PET-OMat-S (machine-learned potential) gives a (110) slab of zinc-blende BN (d_slab = 16.7 Å) a specific surface energy of 2.79 J/m2. DFT (r2SCAN) gives a (100) slab of FeMoSi2 [P2_1] (d_slab = 9.3 Å) (remark: doubtful: it includes the strain energy of another functional's geometry) a specific surface energy of 2.60 J/m2. DFT-LDA predicts that a (010) slab of MgZnO2 [Cm] (d_slab = 6.5 Å) (remark: doubtful: it includes the strain energy of another functional's geometry) has a specific surface energy of 1.43 J/m2. AM05 predicts that a (11-20) slab of GeSiC2 [R3m] (d_slab = 6.3 Å) has a workfunction of 4.64 eV. DFT (PBE) gives CoNi3Ge2Si2 [Pm] an enthalpy of formation of -0.40 eV/atom. DFT-LDA predicts that a (100) slab of rutile VO2 (d_slab = 13.6 Å) has a ⟨d_NN⟩ of 1.834 Å, an extent of the slab's atomic coordinates along the surface normal of 13.30 Å and a shortest nearest-neighbor distance of 1.733 Å. MACE-MPA-0 (machine-learned potential) predicts that neutral Li in an interstitial position (Li_i) in β-Si3N4 (28-atom supercell, N-rich conditions) has an E_f of -0.91 eV. PET-OMAD-S (machine-learned potential) predicts that eta2-AlCu [C2/m] has a volume per atom of 13.6 A^3/atom. As measured, it has a volume of 14.03 Å³/atom (diffraction).